{"formula": "monoclinic As2Ge3P", "sg": "No. 12", "xc": "PET-OMat-S+D3(BJ) (machine-learned potential)", "remark": "doubtful: it relaxed to a cell whose proportions differ from the given one's by over 8%", "volume [Å³ per atom]": 21.5}
{"formula": "tetragonal Cl4FIn2Ti", "sg": "No. 123", "xc": "GGA-PBEsol", "volume [Å³ per atom]": 25.7}
{"formula": "Zr4Ta2NbVGe4", "sg": "C2/m", "xc": "GGA-PBEsol", "volume [Å³ per atom]": 17.7}
{"formula": "Pd2PtAl", "sg": "P4/mmm", "xc": "GGA-PBEsol", "volume [Å³ per atom]": 14.3}
{"formula": "hexagonal Au3Ca3PSb2", "sg": "No. 189", "xc": "r2SCAN meta-GGA", "volume [Å³ per atom]": 22.9}
{"formula": "monoclinic Nb2Pt3S2Se8", "sg": "No. 12", "xc": "r2SCAN+D3(BJ)", "volume [Å³ per atom]": 21.1}
{"formula": "monoclinic Al10As7Ga2PSb4", "sg": "No. 8", "xc": "GGA-PBEsol", "volume [Å³ per atom]": 24.7}
{"formula": "PtIrGeSi3", "sg": "Cm", "xc": "GGA-PBEsol", "volume [Å³ per atom]": 16.0}
{"formula": "FePt4", "sg": "I4/m", "xc": "GGA-PBEsol", "volume [Å³ per atom]": 14.5}
{"formula": "triclinic AsH2K2P", "sg": "No. 1", "xc": "GGA-PBEsol", "volume [Å³ per atom]": 25.4}
{"formula": "cubic Ge4Hf3Mn4Rh4Zr", "sg": "No. 215", "xc": "r2SCAN meta-GGA", "volume [Å³ per atom]": 14.5}
{"formula": "Ba2CPNBr2", "sg": "Cm", "xc": "PET-MAD-S 1.6 (machine-learned potential)", "remark": "doubtful: it relaxed to a cell whose proportions differ from the given one's by over 8%", "volume [Å³ per atom]": 31.0}
{"formula": "hexagonal La2O2S", "sg": "P-3m1", "xc": "GGA-PBEsol", "volume [Å³ per atom]": 19.2, "lab value": "volume = 19.70 Å³/atom (diffraction)"}
{"formula": "monoclinic PbS", "sg": "No. 11", "xc": "SevenNet-0 (machine-learned potential)", "volume [Å³ per atom]": 31.9, "lab value": "PbS (Fm-3m): volume = 26.06 Å³/atom (250 K, diffraction)"}
{"formula": "orthorhombic CuGa2PSSe", "sg": "No. 20", "xc": "GGA-PBEsol", "volume [Å³ per atom]": 19.9}
{"formula": "tetragonal Au3CaY2", "sg": "No. 123", "xc": "GGA-PBEsol", "volume [Å³ per atom]": 22.6}
{"formula": "tetragonal AsCo2PSr", "sg": "No. 107", "xc": "GGA-PBEsol", "volume [Å³ per atom]": 16.6}
{"formula": "orthorhombic Au2BaGeS2Se2", "sg": "No. 18", "xc": "HSE06 hybrid DFT", "volume [Å³ per atom]": 27.3}
{"formula": "orthorhombic TiZnZr4", "sg": "No. 65", "xc": "MACE-MPA-0 (machine-learned potential)", "volume [Å³ per atom]": 20.5}
{"formula": "trigonal LiLuTe2", "sg": "No. 164", "xc": "GGA-PBEsol", "volume [Å³ per atom]": 26.3}
{"formula": "tetragonal Ni2PdTi", "sg": "No. 123", "xc": "r2SCAN meta-GGA", "volume [Å³ per atom]": 12.6}
{"formula": "rhombohedral Ge2Sr", "sg": "No. 166", "xc": "r2SCAN meta-GGA", "volume [Å³ per atom]": 26.0, "lab value": "Ge2Sr (P-3m1): volume = 25.11 Å³/atom (diffraction)"}
{"formula": "orthorhombic CdGe2Li4S8Zn", "sg": "No. 38", "xc": "PET-MAD-S 1.6 (machine-learned potential)", "volume [Å³ per atom]": 20.5}
{"formula": "AgCu9", "sg": "P4/m", "xc": "EAM (force field)", "volume [Å³ per atom]": 12.4}